Compound & Space group & Case & measured & Theory & Remark & Maximum zone-center phonon frequency (no LO-TO splitting) [1/cm] \\
\hline
monoclinic Ca2Ge3O8 & No. 12 & - & - & SevenNet-0 (machine-learned potential) & without LO-TO splitting & 673 \\
tetragonal Al5P4As & No. 82 & under an applied pressure of 1.5 GPa & - & PBEsol & without LO-TO splitting & 441 \\
ZnGeP2 & Pna21 & - & ZnGeP2 (I-42d): highest zone-centre phonon 399 cm⁻¹ (optical phonon spectroscopy) & PBEsol & without LO-TO splitting & 387 \\
tetragonal YSi2 & - & +3% biaxial strain in (110), no Poisson relaxation & - & PET-OMat-S (machine-learned potential) & without LO-TO splitting & 347 \\